{"formula": "monoclinic Rb3(SH)2(SeH)", "sg": "P21/m", "xc": "r2SCAN+rVV10", "net magnetic moment μ [μ_B/atom]": 0.00}
{"formula": "triclinic SrLa8Zr7N16", "sg": "P-1", "case": "(2-31) surface", "xc": "r²SCAN", "vacuum work function [eV]": 1.54}
{"formula": "orthorhombic lanthanum metaphosphate", "sg": "C2221", "xc": "r²SCAN", "D_calc [g/cc]": 3.42, "formation energy with respect to competing phases [meV atom⁻¹]": -10, "cohesive energy of the solid [eV per atom]": 5.78, "experimental value": "LaP3O9 (amorphous): density 3.26 g/cm³ (melt-quenched glass)"}
{"formula": "Li2VF6", "sg": "Pnma", "xc": "r2SCAN+rVV10", "D_calc [g/cc]": 3.11, "formation energy with respect to competing phases [meV atom⁻¹]": 37, "cohesive energy of the solid [eV per atom]": 4.70}
{"formula": "orthorhombic Pb2TiO6", "sg": "Pbcn", "case": "(311) surface", "xc": "r2SCAN+rVV10", "ionisation energy I at the semilocal level [eV]": 7.85, "semilocal electron affinity χ = E_vac − EC [eV]": 6.62}
{"formula": "monoclinic TiAl2", "sg": "C2/m", "xc": "r²SCAN", "formation enthalpy [eV per atom]": -0.45}
{"formula": "orthorhombic perovskite neodymium indate", "xc": "HSE06", "remark": "4f levels left out", "computed direct band gap [eV]": 4.26, "experimental value": "optical gap 4.13 eV (powder, diffuse reflectance)"}
{"formula": "monoclinic NiHf3S6", "sg": "C2/m", "xc": "r²SCAN", "volume [Å³/atom]": 21.4}
{"formula": "trigonal CsK2Bi2ScO6", "sg": "P-3", "xc": "r²SCAN", "D_calc [g/cc]": 5.32, "formation energy with respect to competing phases [meV atom⁻¹]": 64, "cohesive energy of the solid [eV per atom]": 4.26}
{"formula": "orthorhombic BaCu2O4", "sg": "Cmmm", "xc": "HSE06", "computed direct band gap [eV]": 3.03}
{"formula": "SnO2", "sg": "Pbca", "xc": "r2SCAN, with faces that a learned potential relaxed and DFT didn't", "5 nm particle formation energy from slabs optimized with a machine learning potential rather than DFT [eV per atom]": -1.642}
{"formula": "Cd3SiO5", "sg": "P42/mcm", "xc": "G0W0 with spin-orbit coupling", "computed Eg [eV]": 1.75}
{"formula": "trigonal Li2Pt2Ti2O9", "sg": "P-3c1", "xc": "a learned potential, on a structure that the potential relaxed and DFT didn't", "MLIP-relaxed volume (no DFT relaxation) [Å³/atom]": 10.27, "MLIP formation energy (MLIP-relaxed structure, no DFT relaxation) [eV per atom]": -2.018, "MLIP energy above competing phases (MLIP-relaxed structure, no DFT relaxation) [meV atom⁻¹]": 28}
{"formula": "cubic Ni2NbIn", "sg": "Fm-3m", "case": "(110) surface, slab: large", "xc": "r²SCAN", "ΔE_H* (r2SCAN) [eV]": -1.00, "ΔE_N* (r2SCAN) [eV]": -1.92, "r²SCAN adsorption energy difference ΔE_H* − ΔE_N* [eV]": 0.92}
{"formula": "tetragonal Sc2Rh3Hg2", "sg": "P4/mmm", "xc": "r²SCAN", "net magnetic moment μ [μ_B/atom]": 0.00}
{"formula": "triclinic LiMg15Ge16Sb31S", "sg": "P1", "xc": "HSEsol", "formation enthalpy [eV per atom]": -0.12}
{"formula": "rhombohedral YHf6Pt7Ge7", "sg": "R3", "xc": "r²SCAN", "modulus of rigidity [GPa]": 54, "modulus of elasticity [GPa]": 146}
{"formula": "tetragonal Pd29Se4", "sg": "P-42m", "xc": "r²SCAN", "modulus of rigidity [GPa]": 27, "modulus of elasticity [GPa]": 75}
{"formula": "tetragonal TaMo7Ge4Si12", "sg": "P4/mmm", "xc": "r²SCAN", "formation enthalpy [eV per atom]": -0.33}
{"formula": "trigonal Nb2AgC", "sg": "P-3m1", "xc": "r²SCAN", "computed Eg [eV]": 0.00}
{"formula": "tetragonal BaTi4O3N3", "sg": "I4/mmm", "case": "compare: mixture", "xc": "LDA", "band gap calculated within the local density approximation [eV]": 0.00}
{"formula": "tetragonal KZnAs", "sg": "P4/nmm", "xc": "r²SCAN", "bulk modulus K [GPa]": 30}
{"formula": "tetragonal RbIn4", "sg": "I4/mmm", "xc": "r²SCAN", "net magnetic moment μ [μ_B/atom]": 0.00}
{"formula": "calcium metagermanate perovskite", "sg": "Pnma", "xc": "r²SCAN", "net magnetic moment μ [μ_B/atom]": 0.00}